Calculated properties

crystal  symmetry  system  measured  method  remark  result
TiS  P-6m2  Cl substituting for S, 1 in 27  -  r2SCAN+D3(BJ)  -  density of states within about 0.4 eV of the Fermi level 0.272 states/eV per atom
CuRbO2  P21/m  -  CuRbO2 (Cmcm): volume 19.50 Å³/atom (diffraction)  MACE-MPA-0 (machine-learned potential)  -  volume 20.1 Å³ per atom
MgO  Ibam  N_O defect (site 1 of 3), 1 in 24  -  r2SCAN  -  lattice constant a 6.102 Å; lattice constant b 21.40 Å; lattice constant c 4.180 Å; mean distance from the doped site to its 5 nearest neighbours 2.087 Å; change in volume per atom 0.650 %
BaOsTeO6  P312  -  -  rSCAN  -  computed widest gap near the Fermi level 0.500 eV; computed gap between filled and empty levels 0.295 eV
ZnCu3Ni4  I4/mmm  Ga_Zn defect, 1 in 4  -  HSE06  -  substitution energy -1.11 eV
CoNi3Al4  P4/mmm  Au substituting for Co, 1 in 8  -  PBEsol  -  substitution energy 1.05 eV
Zn3Cu2Rh2  R-3m  (0001) slab, 18.1 Å film  -  MS-PBEl  -  work function 4.48 eV
AlInCu2Te4  I-42m  (100) slab, 15.2 Å film  -  r2SCAN  -  electron affinity 3.97 eV
La9Ga4  I4/m  (101) surface, 4.7 Å film  -  r2SCAN  -  work function 2.70 eV
anti-ThCr2Si2-type BiLa2O2  -  Li_Bi defect, 1 in 5  -  HSE06  -  density of states within about 0.4 eV of the Fermi level 0.155 states/eV per atom
ReTl2Br6  C2/m  -  -  SCAN  not the ground state  computed band gap 1.17 eV
Cu4As  I4/m  -  -  N12  -  formation energy -0.03 eV per atom
Zn2Mg5Sr  Immm  -  -  HISS  -  density of states within about 0.4 eV of the Fermi level 0.406 states/eV per atom
CdK2Cl4  C2/m  -  -  PBEsol  -  formation energy -1.64 eV per atom
Ba8SbAs3H4  I4mm  -  -  PET-MAD-S 1.6 (machine-learned potential)  -  transverse speed of sound in a polycrystal 1.925 km/s; elastic Debye temperature 205.9 K
ZnRh6Ir  P4/mmm  neutral Ir_Zn defect, 32-atom cell  -  r2SCAN  -  mean outward shift of the defect site's first shell of neighbours -0.013 Å; largest shift of a host atom 0.035 Å